Simulation summary

SevenNet-0 (machine-learned potential) run on Zr2FeGe (space group P21/m) finished: volume per atom = 18.1 Å^3/atom
PET-OMAD-S (machine-learned potential) run on Mg2Y3Sc (space group P4/mmm, no. 123), +1.5% uniaxial strain along [100] finished: volume per atom = 26.9 Å^3/atom
PET-OMat-S (machine-learned potential) run on SrCaSb (space group I4/mmm, no. 139) finished: volume per atom = 35.0 Å^3/atom
GGA-PBEsol run on Ag2BiGaS4 (space group I-4, no. 82) finished: volume per atom = 23.9 Å^3/atom
MACE-MPA-0 (machine-learned potential) run on Mg2Hf3GeO10 (space group Cm, no. 8) finished: volume per atom = 13.0 Å^3/atom
BEEF-vdW run on Hf4AuN2S (space group P-6m2) finished: volume per atom = 15.3 Å^3/atom
HSE run on NaAgMgSiTe4 (space group I-4, no. 82) finished: volume per atom = 33.0 Å^3/atom
GGA-PBEsol run on TiNiPd2 (space group P4/mmm), at 3 GPa finished: volume per atom = 13.3 Å^3/atom
HSE run on Sc3PTe2 (space group I4/mmm, no. 139) finished: volume per atom = 23.2 Å^3/atom
AM05 run on dreyerite (bismuth vanadium tetraoxide) finished: volume per atom = 14.7 Å^3/atom; vs measured: volume 14.63 Å³/atom (diffraction)
GFN1-xTB (tight binding) run on Be5Se2Te3 (space group I-4m2), at 6 GPa finished: volume per atom = 18.6 Å^3/atom
r²SCAN run on magnesium hexafluorogermanate (space group Fm-3m, no. 225) finished: volume per atom = 13.4 Å^3/atom
HSE run on Mg3NiO4 (space group Pm-3m, no. 221), -1.5% uniaxial strain along [110] finished: volume per atom = 9.1 Å^3/atom
LDA run on Al4Te3SeAt4 (space group P1, no. 1) finished: volume per atom = 34.8 Å^3/atom
SOGGA run on hcp elemental cadmium (space group P6_3/mmc, no. 194), at 6 GPa (remark: doubtful: the k-mesh, or the interpolation on it, may be too coarse) finished: volume per atom = 18.9 Å^3/atom; vs measured: Cd (P63/mmc) at ambient pressure: volume 21.59 Å³/atom (diffraction)
HSE run on CaMnSn (space group P4/nmm, no. 129) (remark: not the ground state) finished: volume per atom = 26.5 Å^3/atom; vs measured: volume 25.16 Å³/atom (diffraction)
GGA-PBEsol run on Pb6CdSe7 (space group I4/mmm, no. 139) finished: volume per atom = 27.6 Å^3/atom
LDA run on MgCdSe2 (space group I-42d, no. 122) finished: volume per atom = 26.1 Å^3/atom
LAK run on Ta2TiMo3 (space group P4/mmm, no. 123) finished: volume per atom = 17.1 Å^3/atom
GGA-PBEsol run on TaV2N3 (space group P4/mmm, no. 123) finished: volume per atom = 10.8 Å^3/atom
HISS run on NiTa7 (space group P4/mmm, no. 123) finished: volume per atom = 17.1 Å^3/atom
SCAN run on BaMgPt2In (space group I-4m2) finished: volume per atom = 23.0 Å^3/atom
SevenNet-l3i5 (machine-learned potential) run on SrMn2NAs (space group Cmcm) finished: volume per atom = 16.4 Å^3/atom
TPSS run on Pd2InAl (space group P4/mmm, no. 123) finished: volume per atom = 15.9 Å^3/atom